Crystal & Symmetry & System & Functional & Computed bandgap energy [eV] & experiment \\
\hline
Sc4AsTe3(100) slab & I4/mmm & 11.4 Å thick layer & r2SCAN meta-GGA & 0.00 & - \\
Sc3Ir2Cu & Cmmm & (100) surface, 6.8 Å film & r2SCAN meta-GGA & 0.00 & - \\
MgYSc4 & P4/mmm & - & HSE06 hybrid DFT & 0.00 & - \\
SrAu2AgZn2 & P-3m1 & (10-10) surface, 15.4 Å film & optB88-vdW & 0.00 & - \\
GeSe & R-3m & sheet, 1 layer & HSE06 hybrid DFT & 3.03 & GeSe (Pnma): band gap 1.26 eV (nanostructure, 4 layers, diffuse reflectance) \\
YNi2In & P63/mmc & - & r2SCAN meta-GGA & 0.00 & - \\
Heusler YCu2In(110) slab & - & 4.6 Å thick layer & HSE06 hybrid DFT & 0.00 & - \\
Mg4ScRh5 & P4/mmm & - & HSE06 hybrid DFT & 0.00 & - \\